Task: estimate the r2SCAN result for Ta2W2CN3 (Imm2) (+2.4% uniaxial strain along [100]).
Answer: lattice parameter along the a axis 3.003 Å, unit-cell edge length b 11.40 Å, cell length c 5.028 Å, crystallographic density Dx 15.12 g/cc, mean nearest-neighbor separation 2.192 Å and shortest C–neighbor distance in the first coordination shell 2.179 Å

Q: What does PBE give for BInP2 (P-4m2)?
A: The lattice parameter along the a axis is 3.593 Å, the cell length c is 5.599 Å, the crystallographic density Dx is 4.309 g/cc and the mean nearest-neighbor separation is 2.188 Å.

Task: estimate the PBEsol result for Cu5Mg3 (C222) (-1% axial strain in the [001] direction).
Answer: lattice parameter along the a axis 5.263 Å, unit-cell edge length b 7.978 Å, cell length c 5.271 Å, crystallographic density Dx 5.862 g/cc, mean nearest-neighbor separation 2.599 Å and shortest Mg–neighbor distance in the first coordination shell 2.567 Å

Q: What does PBEsol give for wurtzite SZn (+1.6% axial strain in the [11-20] direction)?
A: The lattice parameter along the a axis is 3.780 Å, the cell length c is 6.192 Å, the crystallographic density Dx is 4.176 g/cc, the mean nearest-neighbor separation is 2.322 Å, the shortest S–neighbor distance in the first coordination shell is 2.322 Å and the longest S–neighbour distance in the first coordination sphere is 2.329 Å.
In the lab, unstrained SZn (hexagonal, P63mc) shows a = 3.82, c = 6.26 Å. In the lab, unstrained SZn (wurtzite 2H, P63mc) shows a density of 4.09 g/cm³ (X-ray density).

Q: What does rev-vdW-DF2 give for As2Ge2Te5 (P-3m1) (-1% axial strain in the [11-20] direction)?
A: The lattice parameter along the a axis is 4.148 Å, the cell length c is 16.71 Å, the crystallographic density Dx is 6.259 g/cc, the mean nearest-neighbor separation is 2.908 Å, the shortest Ge–neighbor distance in the first coordination shell is 2.946 Å and the longest Ge–neighbour distance in the first coordination sphere is 2.981 Å.
Experiment gives unstrained As2Ge2Te5 (trigonal, P-3m1) a = 4.084, c = 17.01 Å and a density of 6.3 g/cm³ (X-ray density).

Task: estimate the PBEsol result for C3GeSi3Sn (P3m1).
Answer: lattice parameter along the a axis 3.345 Å, cell length c 11.48 Å, crystallographic density Dx 4.652 g/cc and mean nearest-neighbor separation 1.985 Å

Task: estimate the r2SCAN result for rutile O2Ti.
Answer: lattice parameter along the a axis 4.597 Å, cell length c 2.954 Å, crystallographic density Dx 4.250 g/cc, mean nearest-neighbor separation 1.948 Å, shortest O–neighbor distance in the first coordination shell 1.948 Å and longest O–neighbour distance in the first coordination sphere 1.980 Å
When it is measured, a = 4.59 Å (tP6) and the density is 4.26 g/cm³ (rutile, white pigment).

Task: estimate the PBE+U result for CoLi2Na3O4 (Pmn2_1).
Answer: lattice parameter along the a axis 7.591 Å, unit-cell edge length b 5.449 Å and cell length c 5.781 Å

Task: estimate the PBEsol result for open-framework Si (Si24) (Cmcm) (-1.5% isotropic strain within the (100) plane).
Answer: lattice parameter along the a axis 3.857 Å, unit-cell edge length b 10.53 Å, cell length c 12.47 Å, crystallographic density Dx 2.210 g/cc, mean nearest-neighbor separation 2.312 Å and shortest Si–neighbor distance in the first coordination shell 2.307 Å
As measured, Si (Cmcm) has a = 3.818, b = 10.692, c = 12.637 Å (powder X-ray diffraction, on the paper's own axes). As measured, unstrained Si (Si24, Cmcm) has a density of 2.163 g/cm³.

Q: What does PBEsol give for orthorhombic BaO3Ti?
A: The lattice parameter along the a axis is 3.961 Å, the unit-cell edge length b is 5.684 Å, the cell length c is 5.707 Å, the crystallographic density Dx is 6.028 g/cc, the mean nearest-neighbor separation is 2.071 Å and the shortest O–neighbor distance in the first coordination shell is 1.867 Å.
In the lab, BaO3Ti (Amm2) shows a = 3.99, b = 5.669, c = 5.682 Å (diffraction, on the paper's own axes). In the lab, BaO3Ti (HT phase) shows a density of 6.1 g/cm³.

Q: What does PBEsol give for Co2RhRu (P3m1)?
A: The lattice parameter along the a axis is 2.616 Å, the cell length c is 8.131 Å, the crystallographic density Dx is 11.09 g/cc and the mean nearest-neighbor separation is 2.474 Å.

Task: estimate the PBEsol result for Ba2O6TaY (P4/mmm) (-2% axial strain in the [110] direction).
Answer: lattice parameter along the a axis 5.912 Å, cell length c 4.229 Å, crystallographic density Dx 7.198 g/cc, mean nearest-neighbor separation 2.201 Å, shortest Y–neighbor distance in the first coordination shell 2.114 Å and longest Y–neighbour distance in the first coordination sphere 2.262 Å

Task: estimate the PBEsol result for CsPbBr3 (Amm2) (-1.2% uniaxial strain along [010]).
Answer: lattice parameter along the a axis 5.969 Å, unit-cell edge length b 11.34 Å, cell length c 11.50 Å, crystallographic density Dx 4.947 g/cc, mean nearest-neighbor separation 3.096 Å and shortest Br–neighbor distance in the first coordination shell 2.944 Å
In experiments on unstrained CsPbBr3 (orthorhombic, Pnma), the density is 4.86 g/cm³.

Task: estimate the PBE result for PbSiC2 (P3m1) (-3% biaxial strain in the (0001) plane).
Answer: lattice parameter along the a axis 3.304 Å, cell length c 5.759 Å, crystallographic density Dx 7.907 g/cc, mean nearest-neighbor separation 1.962 Å, shortest Pb–neighbor distance in the first coordination shell 2.169 Å and longest Pb–neighbour distance in the first coordination sphere 2.317 Å

Task: estimate the PBE result for CoIrSi2 (P4/mmm).
Answer: lattice parameter along the a axis 2.898 Å, cell length c 5.747 Å, crystallographic density Dx 10.57 g/cc and mean nearest-neighbor separation 2.461 Å

Q: What does r2SCAN+D3(BJ) give for MoSSe (P-3m1)?
A: The lattice parameter along the a axis is 3.233 Å, the cell length c is 25.34 Å, the crystallographic density Dx is 5.994 g/cc, the mean nearest-neighbor separation is 2.464 Å, the shortest S–neighbor distance in the first coordination shell is 2.416 Å and the longest S–neighbour distance in the first coordination sphere is 2.416 Å.

Q: What does PBE+D3(BJ) give for PtTe2 (P-3m1) (at 4.5 GPa)?
A: The lattice parameter along the a axis is 4.011 Å, the cell length c is 4.914 Å, the crystallographic density Dx is 10.92 g/cc, the mean nearest-neighbor separation is 2.680 Å, the shortest Te–neighbor distance in the first coordination shell is 2.680 Å and the longest Te–neighbour distance in the first coordination sphere is 2.680 Å.
As measured, PtTe2 (CdI2 type (C6), P-3m1) at ambient pressure has a = 4.01, c = 5.2 Å. As measured, PtTe2 (moncheite, P-3m1) at ambient pressure has a density of 10.16 g/cm³.

Q: What does PBEsol give for CdMg2O6Zn3 (R3)?
A: The lattice parameter along the a axis is 5.736 Å, the cell length c is 15.71 Å, the crystallographic density Dx is 5.043 g/cc and the mean nearest-neighbor separation is 1.982 Å.

Task: estimate the PBE+D3(BJ) result for Bi5AsSe3Te3 (P3m1) (+2% biaxial strain in the (0001) plane).
Answer: lattice parameter along the a axis 4.328 Å, cell length c 22.36 Å, crystallographic density Dx 7.967 g/cc, mean nearest-neighbor separation 2.982 Å, shortest Se–neighbor distance in the first coordination shell 2.784 Å and longest Se–neighbour distance in the first coordination sphere 3.108 Å

Task: estimate the PBEsol result for Zn4VN4 (P-43m) (at 10 GPa).
Answer: lattice parameter along the a axis 4.613 Å, crystallographic density Dx 6.233 g/cc, mean nearest-neighbor separation 1.962 Å, shortest Zn–neighbor distance in the first coordination shell 2.037 Å, longest Zn–neighbour distance in the first coordination sphere 2.307 Å and volume change -5.123 %

Task: estimate the PBE result for AuNiSn8 (C222) (+3% axial strain in the [001] direction).
Answer: lattice parameter along the a axis 6.484 Å, unit-cell edge length b 11.56 Å, cell length c 6.755 Å, crystallographic density Dx 7.904 g/cc, mean nearest-neighbor separation 2.771 Å and shortest Au–neighbor distance in the first coordination shell 2.941 Å

Task: estimate the PBEsol result for AlC2V (P3m1) (+1% axial strain in the [0001] direction).
Answer: lattice parameter along the a axis 3.339 Å, cell length c 13.05 Å, crystallographic density Dx 4.031 g/cc, mean nearest-neighbor separation 1.962 Å, shortest C–neighbor distance in the first coordination shell 1.900 Å and longest C–neighbour distance in the first coordination sphere 2.185 Å

Q: What does PBEsol give for an ultrathin sheet of GaInSe2?
A: The lattice parameter along the a axis is 3.861 Å, the mean nearest-neighbor separation is 2.554 Å and the thickness t measured between outermost atomic centres is 5.095 Å.

Task: estimate the PBE result for Ag2InGaS4 (I-4) (at 1 GPa).
Answer: lattice parameter along the a axis 5.818 Å, cell length c 11.01 Å, crystallographic density Dx 4.711 g/cc, mean nearest-neighbor separation 2.394 Å, shortest In–neighbor distance in the first coordination shell 2.498 Å and longest In–neighbour distance in the first coordination sphere 2.498 Å